- tetragonal LaGaO2S (P4mm, tetragonal): HSE06+D3 theoretical minimum direct energy gap 2.625 eV
- Se2Te (C2): RPA@r²SCAN E_f -0.01 eV/atom
- trigonal Al3As2Sb (P3m1, trigonal), +2% biaxial strain in the (0001) plane: PBEsol (remark: without LO-TO splitting) top zone-centre optical mode 359 1/cm
- tetragonal AlSnS2 (I4/mcm, tetragonal): r²SCAN volume 23.8 A^3/atom
- rhombohedral ordered Mg0.6Zn0.4S0.6Se0.4 (R3m, rhombohedral), at 2 GPa: PBEsol lowest zone-centre optic mode frequency (negative when imaginary) 30.23 1/cm, average ε_∞ 5.261, static refractive index n(0) averaged over directions 2.294, birefringence (n_e − n_o) -0.078
- ScAlRu2 (Fm-3m): r²SCAN incompressibility 181 GPa
- rhombohedral zinc germanium dinitride (R-3m, rhombohedral): r²SCAN (remark: without LO-TO splitting) top zone-centre optical mode 658 1/cm; vs observed: ZnGeN2 (Pna21): highest zone-centre phonon 785.9 cm⁻¹ (single crystal, polarized micro-Raman)
- Cu3V2O8 (P-1): PBEsol (remark: doubtful: it relaxed to a cell whose proportions differ from the given one's by over 8%) E_f -1.52 eV/atom
- tetragonal NbSiC (P4/nmm, tetragonal): PBEsol E_f -0.16 eV/atom
- cubic SrZn2In (F-43m, cubic): vdW-DF3-opt2 density of states within about 0.2 eV of the Fermi energy 0.359 states/eV per atom
- orthorhombic ordered Hf0.5Ti0.5Ge2 (Amm2, orthorhombic), +1.2% biaxial strain in the (001) plane: PBEsol (remark: without LO-TO splitting) top zone-centre optical mode 248 1/cm
- cubic PbTaO3 (Pm-3m, cubic): HSE06 (remark: without LO-TO splitting) top zone-centre optical mode 550 1/cm
- CaSn2Se3 (P-3m1): HSE06 (remark: doubtful: it includes the strain energy of another functional's geometry) E_f -0.96 eV/atom
- hexagonal Nb4InC2Se (P-6m2, hexagonal): PBEsol elastic stiffness c33 298.2 GPa, elastic stiffness c44 119.8 GPa, VRH Poisson's ratio 0.259, longitudinal wave velocity of the polycrystalline aggregate 6.261 km s⁻¹, isotropic aggregate V_S 3.570 km s⁻¹, θ_D from the mean sound velocity 480.2 K
- tetragonal B2NP (P-4m2, tetragonal), at 4 GPa: LDA lowest zone-centre optic mode frequency (negative when imaginary) 406.0 1/cm
- tetragonal Ba3Sc2Cu2O5Te2 (I4/mmm, tetragonal): HISS elastic stiffness c13 52.61 GPa, elastic stiffness c33 94.03 GPa, elastic stiffness c44 33.54 GPa, VRH Poisson's ratio 0.285, longitudinal wave velocity of the polycrystalline aggregate 4.724 km s⁻¹, isotropic aggregate V_S 2.591 km s⁻¹
- monoclinic Sr2Ca2Cd2P2BiSb (Cm, monoclinic): PBEsol incompressibility 41 GPa
- tetragonal Ba3In2O5Se (P4/mmm, tetragonal): revTPSS (remark: doubtful: it includes the strain energy of another functional's geometry) E_f -2.13 eV/atom
- D022 VNi3 (I4/mmm, tetragonal): r²SCAN lattice constant a 3.490 angstrom, length of lattice vector c 7.130 angstrom, ρ 8.682 g/cm³, mean distance to the closest neighbouring atom 2.468 angstrom, smallest first-neighbour distance of nickel 2.468 angstrom, maximum first-shell bond length around nickel 2.494 angstrom; vs observed: a = 3.542, c = 7.173 Å (D022)
- tetragonal Ba2Sc2O5 (P4/mmm, tetragonal), at 6 GPa: DD-PBE0 theoretical minimum direct energy gap 3.643 eV
- D019 WCo3 (P63/mmc), -3% biaxial strain in the (0001) plane: EAM (force field) lowest zone-centre optic mode frequency (negative when imaginary) -90.90 1/cm
- orthorhombic Au6AgPd (Cmmm, orthorhombic): PBEsol E_f -0.06 eV/atom
- hexagonal Ta2NbB6 (P6/mmm, hexagonal): SevenNet-0 (machine-learned potential) elastic stiffness c44 68.76 GPa, VRH Poisson's ratio 0.357, longitudinal wave velocity of the polycrystalline aggregate 6.411 km s⁻¹, isotropic aggregate V_S 3.022 km s⁻¹, θ_D from the mean sound velocity 481.8 K
- Y4Te3SeF4 (Cm): r²SCAN volume 23.7 A^3/atom
- Ti5WAu2 (P-4m2): HSE06 volume 16.2 A^3/atom
- monoclinic K2LiTlI4 (P2/m, monoclinic): r²SCAN theoretical minimum direct energy gap 3.854 eV
- tetragonal VPd6In (P4/mmm, tetragonal): LDA net magnetic moment μ 0.03 μB/atom
- trigonal germanium(II) sulfide (P3m1, trigonal), +2% biaxial strain in the (0001) plane, other dimensions held: LDA (remark: doubtful: it relaxed to a cell whose proportions differ from the given one's by over 8%) strain energy 6.074 meV/atom, mean in-plane normal stress in the tension-positive convention 2.183 GPa
- TlGa2AlAs4 (I-42m): r²SCAN E_f -0.36 eV/atom
- cubic HfMnCuRh (F-43m, cubic), on the lattice of HfMnIrRh: PET-OMat-S (machine-learned potential) (remark: without LO-TO splitting) top zone-centre optical mode 180 1/cm
- tetragonal FrSr2F5 (I4/mmm, tetragonal): PET-MAD-S 1.6 (machine-learned potential) (remark: without LO-TO splitting) top zone-centre optical mode 347 1/cm
- hexagonal GaAl2N3 (P6_3mc, hexagonal), at 4 GPa: HSE06 theoretical minimum direct energy gap 4.738 eV; vs observed: GaAl2N3 (alloy, P63mc): band gap 4.87 eV (film, optical transmittance and reflectance)